formula, symmetry, system, method, remark, result, observed
LiYNi2Ge2, Pmc21, -, r2SCAN meta-GGA, -, K_0 101 GPa, -
Li2CdSnS4, Pmn21, -, HSE06 hybrid DFT, -, theoretical minimum direct energy gap 3.09 eV; theoretical band gap in the presence of spin-orbit coupling 3.07 eV, "band gap 3.26 eV (powder, diffuse reflectance), band gap 3.26 eV (orthorhombic)"
KNaPrNbO₅, "P4/nmm, No. 129", -, r2SCAN meta-GGA, -, formation energy per atom -2.9 eV per atom, -
Zr₅Se(101̄) surface, "C2/m, No. 12", -, r2SCAN meta-GGA, -, surface energy per unit area 1.2 J/m², -
WCo(0001) surface, "P6₃/mmc, No. 194", NSP calculation, DFT (PBEsol), -, work function φ 4.7 eV, -
Cu2CdGeTe3S, Cm, -, HSE06 hybrid DFT, -, theoretical minimum direct energy gap 0.84 eV; theoretical band gap in the presence of spin-orbit coupling 0.72 eV; volumetric mass density 5.70 g/cm³; energy relative to the most stable decomposition products 24 meV atom⁻¹, -
Nd3CuGa3, C2/m, (20-1) surface, r2SCAN meta-GGA, -, work function φ 2.9 eV, -
Y₂Ni₃In₅, "Cmc2₁, No. 36", -, r2SCAN meta-GGA, -, theoretical band-gap energy 0.0 eV, -
Na₂Mg(SO₃)₂·2H₂O, "P1̄, No. 2", "scheme: MBD-FI, parts: layers", HSE06+MBD-FI (on r2SCAN+rVV10's structures), unreliable with an alkali metal, HSE06+MBD-FI exfoliation energy 35.0 meV/Å^2, -
Pb2Ti3O8, C2/m, -, HSE06 hybrid DFT, -, atomic volume 14 Å³ per atom, -
Al₄SnC₄, "P6₃mc, No. 186", -, HSE06 hybrid DFT, -, theoretical minimum direct energy gap 2.39 eV; theoretical band gap in the presence of spin-orbit coupling 1.42 eV, -
SmBiO₄, "C2/c, No. 15", -, r2SCAN+rVV10, -, atomic volume 14 Å³ per atom, -
cupric chromite, "I4₁/amd, No. 141", -, HSE06 hybrid DFT, -, theoretical band-gap energy 2.2 eV, -
Hg2ZnTe3, Cc, -, r2SCAN+rVV10, -, total magnetic moment per atom 0.0 μB per atom, -
Mg₃MoO₆, "R3, No. 146", -, vdW-DF-cx, -, atomic volume 11 Å³ per atom, -
Sc4SbS2, Cmcm, -, r2SCAN meta-GGA, -, elongation of the Wulff polyhedron 1.24; degree of flatness of the equilibrium particle shape 1.02; fractional area of the dominant set of symmetry-equivalent faces on the Wulff polyhedron 57 %; average surface energy of the equilibrium crystal shape 0.91 J/m²; E_form (5 nm NP) -1.426 eV per atom; sphericity (Wulff construction) 0.89, -